DFT results

r2SCAN run on D03 Fe3Ge, Sb replacing Ge, 1 in 8 finished: lattice parameter a = 5.787 Å, average nearest-neighbor distance at the 8-coordinate dopant site = 2.578 Å, change in cell volume per atom = 1.815 %
r²SCAN+D3(BJ) run on MoTaS2Se2 (P3m1) finished: lattice parameter a = 3.312 Å, cell length c = 25.21 Å
r2SCAN run on SrGeO3 (Pm-3m) finished: lattice parameter a = 3.803 Å
PBEsol run on CuMgAs (P6_3mc) finished: lattice parameter a = 4.089 Å, cell length c = 6.683 Å, ρ_calc = 5.585 g/cm^3, average nearest-neighbor distance = 2.535 Å, minimum distance between any two atoms = 2.473 Å
HSE06 run on delafossite silver aluminum oxide (R-3m) finished: lattice parameter a = 2.889 Å, cell length c = 18.33 Å; vs expt.: a = 2.887, c = 18.316 Å (3-layer polytype, powder XRD)
r2SCAN run on La2CuAl6Si4 (R-3m), Sr substituting for La, 1 in 8 finished: lattice parameter a = 4.167 Å, cell length c = 52.85 Å, average nearest-neighbor distance at the 6-coordinate dopant site = 3.116 Å, change in cell volume per atom = 0.299 %
r2SCAN run on Sn4Ir (P4/nbm) finished: lattice parameter a = 6.384 Å, cell length c = 5.700 Å, ρ_calc = 9.535 g/cm^3, average nearest-neighbor distance = 2.767 Å, average bond length from Sn to its 2 closest atoms = 2.767 Å
r2SCAN run on Al3Ga2N4P (R3m) finished: lattice parameter a = 3.252 Å, cell length c = 40.68 Å
r2SCAN run on Ir4ScSr2Ge3 (P-4m2), Al replacing Ge (4-fold site), 1 in 12 finished: lattice parameter a = 4.203 Å, cell length c = 10.95 Å, average nearest-neighbor distance at the 4-coordinate dopant site = 2.702 Å, change in cell volume per atom = 0.041 %
r2SCAN run on Ni2SrSi2N (I4/mmm) finished: lattice parameter a = 3.826 Å, cell length c = 11.83 Å
r2SCAN run on Sc4RuPd3 (P4/mmm), Fe substituting for Ru, 1 in 4 finished: lattice parameter a = 3.226 Å, cell length c = 13.33 Å, average nearest-neighbor distance at the 8-coordinate dopant site = 2.728 Å, change in cell volume per atom = -0.503 %
HSE06 run on CdMgO2 (I-42d) finished: lattice parameter a = 4.845 Å, cell length c = 9.441 Å
r2SCAN run on Al4Ir2CoNi (C2/m) finished: lattice parameter a = 7.451 Å, unit-cell parameter b = 4.021 Å, cell length c = 7.438 Å, ρ_calc = 10.01 g/cm^3, average nearest-neighbor distance = 2.517 Å, average bond length from Al to its 8 closest atoms = 2.548 Å
r2SCAN run on InAu5 (P4/mmm), Ag replacing Au (next to 9 Au and 1 In), 1 in 20 finished: lattice parameter a = 3.600 Å, cell length c = 8.540 Å, average nearest-neighbor distance at the 10-coordinate dopant site = 2.894 Å, change in cell volume per atom = -0.068 %
PBEsol run on V2CO (Cmcm) finished: lattice parameter a = 2.909 Å, unit-cell parameter b = 5.046 Å, cell length c = 9.773 Å, ρ_calc = 6.013 g/cm^3, average nearest-neighbor distance = 2.031 Å, average bond length from V to its 6 closest atoms = 2.083 Å
r2SCAN run on 15R-silicon carbide, Li replacing Si (site 3 of 5), 1 in 35 finished: lattice parameter a = 3.086 Å, cell length c = 37.86 Å, average nearest-neighbor distance at the 4-coordinate dopant site = 2.095 Å, change in cell volume per atom = 0.726 %
r2SCAN run on WB2 (C2/m) finished: lattice parameter a = 5.219 Å, unit-cell parameter b = 3.010 Å, cell length c = 7.202 Å, ρ_calc = 12.43 g/cm^3, average nearest-neighbor distance = 1.935 Å, average bond length from W to its 10 closest atoms = 2.343 Å; vs expt.: WB2 (phase not stated): density 13 g/cm³
r2SCAN run on Al5Ga3As8 (Pmm2), Zn replacing Ga (site 2 of 2), 1 in 6 finished: lattice parameter a = 3.986 Å, unit-cell parameter b = 8.041 Å, cell length c = 11.39 Å, average nearest-neighbor distance at the 4-coordinate dopant site = 2.449 Å, change in cell volume per atom = -0.104 %
r2SCAN run on Au4Ti (C2/m), Sb replacing Au, 1 in 24 finished: lattice parameter a = 9.217 Å, unit-cell parameter b = 4.069 Å, cell length c = 6.507 Å, average nearest-neighbor distance at the 12-coordinate dopant site = 2.958 Å, change in cell volume per atom = 1.744 %
r2SCAN run on RhTa2C (R-3m), Nb replacing Ta, 1 in 14 finished: lattice parameter a = 3.067 Å, cell length c = 20.36 Å, average nearest-neighbor distance at the 3-coordinate dopant site = 2.178 Å, change in cell volume per atom = 0.075 %
r2SCAN run on Zr3Hf5N8 (P2/m), C replacing N (site 1 of 4), 6.25% C finished: lattice parameter a = 5.589 Å, unit-cell parameter b = 3.212 Å, cell length c = 10.66 Å, average nearest-neighbor distance at the 6-coordinate dopant site = 2.257 Å, change in cell volume per atom = 0.535 %
r2SCAN run on Sb4Te3 (R-3m), Ru substituting for Sb (6-fold site), 1 in 16 finished: lattice parameter a = 4.282 Å, cell length c = 42.74 Å, average nearest-neighbor distance at the 6-coordinate dopant site = 2.728 Å, change in cell volume per atom = -3.091 %
r2SCAN run on Ga2PtY3Mg3 (P31m) finished: lattice parameter a = 7.319 Å, cell length c = 4.294 Å
r2SCAN run on Ga4Pd3IrY2 (P-4m2), Pt replacing Ir, 1 in 4 finished: lattice parameter a = 4.162 Å, cell length c = 10.49 Å, average nearest-neighbor distance at the 4-coordinate dopant site = 2.518 Å, change in cell volume per atom = 0.114 %
r2SCAN run on Pb7S3Se4 (C2/m), As replacing S (site 2 of 2), 1 in 9 finished: lattice parameter a = 7.433 Å, unit-cell parameter b = 4.288 Å, cell length c = 24.87 Å, average nearest-neighbor distance at the 6-coordinate dopant site = 2.972 Å, change in cell volume per atom = -0.188 %
r2SCAN run on Au13Ag3 (Amm2), Li substituting for Ag (next to 2 Ag and 10 Au), 1 in 6 finished: lattice parameter a = 8.292 Å, unit-cell parameter b = 8.230 Å, cell length c = 8.153 Å, average nearest-neighbor distance at the 12-coordinate dopant site = 2.874 Å, change in cell volume per atom = -0.630 %
HSE06 run on NaCNS (Pnma) finished: lattice parameter a = 13.48 Å, unit-cell parameter b = 4.101 Å, cell length c = 5.668 Å, ρ_calc = 1.718 g/cm^3, average nearest-neighbor distance = 1.603 Å, minimum distance between any two atoms = 1.171 Å; vs expt.: a = 13.38, b = 4.09, c = 5.66 Å (diffraction, on the paper's own axes), density 1.73 g/cm³
r2SCAN run on HfZrC2 (P3m1) finished: lattice parameter a = 3.307 Å, cell length c = 16.20 Å
r2SCAN run on chalcopyrite silver indium telluride finished: lattice parameter a = 6.515 Å, cell length c = 12.84 Å, ρ_calc = 5.826 g/cm^3, average nearest-neighbor distance = 2.800 Å, average bond length from Te to its 4 closest atoms = 2.807 Å; vs expt.: a = 6.42, c = 12.59 Å (chalcopyrite, 298 K), density 6.12 g/cm³ (chalcopyrite, X-ray)
r2SCAN run on Cu2Ni3Ru2 (R3m), Ag replacing Cu (next to 6 Cu and 6 Ni), 12.5% Ag finished: lattice parameter a = 2.599 Å, cell length c = 43.44 Å, average nearest-neighbor distance at the 12-coordinate dopant site = 2.593 Å, change in cell volume per atom = 1.578 %
r2SCAN run on Al3RuTi2 (P6_3/mmc) finished: lattice parameter a = 5.109 Å, cell length c = 8.180 Å
r2SCAN run on L12 Ru3Nb, Cd replacing Ru, 1 in 24 finished: lattice parameter a = 3.884 Å, average nearest-neighbor distance at the 12-coordinate dopant site = 2.810 Å, change in cell volume per atom = 0.981 %